Calculated properties

Compound	Space group	System	Functional	Result	experiment
GeTe2	#43	-	r2SCAN+rVV10	energy spacing of the two uppermost valence bands 0.00 eV	-
C15 MgZn2	#227	-	DFT-r2SCAN	bulk modulus K 74 GPa	MgZn2 (P63/mmc): bulk modulus 60.2 GPa (single crystal, Hill average of measured single-crystal elastic constants)
Ba2Y2Mn4O11	#65	-	r2SCAN+U shifted to the HSE06 gap	threshold energy for direct absorption of 1 per micrometer 3.00 eV; calculated energy difference ΔE (absorption onset minus band gap) 0.18 eV; threshold energy for direct absorption of 10 per micrometer 3.11 eV; optical absorption coefficient for vertical transitions at a wavelength of 589 nm 0.00 per μm; theoretical maximum power conversion efficiency of a 0.5 μm thick solar cell from direct absorption 4.2 %	-
Ag3Al5	#12	-	DFT-r2SCAN	optical absorption per unit volume of a small spherical particle in water between 400 and 700 nm 8.9 μm²/μm³; optical absorption per unit volume of a small spherical particle in water between 700 and 1350 nm 1.8 μm²/μm³	-
V6W3Ru	#11	99Ru Mössbauer spectrum	DFT-r2SCAN	isomeric shift of ruthenium referred to Ru metal 0.17 mm/s; Ru quadrupole coupling constant -0.17 mm/s; electric field gradient (EFG) Vzz at ruthenium nuclei -2.17 ×10²¹ V/m²; η of the EFG at Ru 0.30	-
BaNi2S3	P41212	-	r2SCAN+SOC	SOC-induced valence-band spin splitting 0.00 meV; spin splitting ΔCB 3 meV	-
Ba2Zn2(PO4)2(TeO3)	#14	-	DFT-r2SCAN	stiffness matrix element C46 -4.2 GPa	-
MgRu2Sb2	I4/mmm	-	DFT-r2SCAN	plasma frequency ωp 3.70 eV; vF,rms 5.43 ×10⁵ m/s; ρ0λ product 20.0 ×10⁻¹⁶ Ω m²; lowest free-carrier plasma energy 3.50 eV; maximum Drude plasma frequency 4.07 eV; resistivity–mean free path product along the best axis 16.1 ×10⁻¹⁶ Ω m²	-
RbK2BiBr6	#146	-	r2SCAN+rVV10	calculated lowest direct bandgap 4.12 eV; calculated SOC-corrected band gap 2.97 eV	-
In5Ga	#65	-	DFT-r2SCAN	minimum In–Ga interatomic distance 3.02 Å; NN In–In separation 3.11 Å	-
Ba3Bi2ZnO9	#164	-	DFT-r2SCAN	imaginary part of the interband dielectric function at 0.5 eV 1.9; imaginary part of the interband dielectric function at 0.75 eV 2.4; imaginary part of the interband dielectric function at 1 eV 2.5; imaginary part of the interband dielectric function at 1.25 eV 2.4; imaginary part of the interband dielectric function at 1.5 eV 2.2; imaginary part of the interband dielectric function at 2 eV 2.0	-
KZn4As3	R-3m	-	DFT-r2SCAN	hole effective mass mh* in the (001) plane 0.33 mₑ; mh* (∥ c) 2.1 mₑ	-
CdCoSnO4	#74	-	r2SCAN+U shifted to the HSE06 gap	n∞ 2.00; electronic dielectric constant 4.00; real refractive index (589 nm) 2.07; long-wavelength Δn 0.048; birefringence Δn at 589 nm 0.054; threshold energy for direct absorption of 1 per micrometer 3.07 eV	-
BaMgRhSi	#129	-	DFT-r2SCAN	optical absorption per unit volume of a small spherical particle in water between 400 and 700 nm 27 μm²/μm³; optical absorption per unit volume of a small spherical particle in water between 700 and 1350 nm 7.3 μm²/μm³	-
MgPd2Zn2	P4/mbm	-	DFT-r2SCAN	E_f -0.52 eV atom⁻¹	-
RbSmO2	#166	-	DFT-r2SCAN	energy spacing of the two uppermost valence bands 0.00 eV	-
Ca2Rh2Ge	#43	-	DFT-r2SCAN	intensity reflection coefficient at 450 nm 46 %; intensity reflection coefficient at 550 nm 47 %; intensity reflection coefficient at 633 nm 51 %; intensity reflection coefficient at 650 nm 52 %	-
V14WFe	#65	-	DFT-r2SCAN	number of electrons in occupied 3d states per V atom 4.0; centroid of the occupied V 3d PDOS (EF = 0) -1.42 eV; number of electrons in occupied 5d states per W atom 5.2; centroid of the occupied W 5d PDOS (EF = 0) -2.29 eV; number of electrons in occupied 3d states per Fe atom 6.8; centroid of the occupied Fe 3d PDOS (EF = 0) -2.20 eV	-
ScNbPt2Sn2	Pmn21	-	DFT-r2SCAN	bulk modulus K 144 GPa	-
Sc3Mg3IrGe2	#189	-	DFT-r2SCAN	electric field gradient (EFG) Vzz at scandium nuclei 0.98 ×10²¹ V/m²; η of the EFG at Sc 0.74; absolute value of eQV_zz/h at the scandium nucleus 5.23 MHz; highest pure quadrupole resonance frequency of scandium 1.06 MHz; electric field gradient (EFG) Vzz at magnesium nuclei 1.03 ×10²¹ V/m²; η of the EFG at Mg 0.47	-
La2PN4	#62	-	DFT-r2SCAN	crystal density 6.15 g/cm3	-
YbCu2Mo3O12	#11	-	r2SCAN+U	minimum Mo–O interatomic distance 1.74 Å; minimum Cu–O interatomic distance 1.95 Å; minimum Yb–O interatomic distance 2.22 Å	-
Cu3CoS4	#215	-	DFT-r2SCAN	plasma frequency ωp 1.71 eV; vF,rms 2.21 ×10⁵ m/s; ρ0λ product 39.5 ×10⁻¹⁶ Ω m²	-
Cs2KYAs2	#72	-	r2SCAN+rVV10	average Cs Bader charge 0.70 e; average K Bader charge 0.72 e; average Y Bader charge 1.71 e; average As Bader charge -1.91 e	-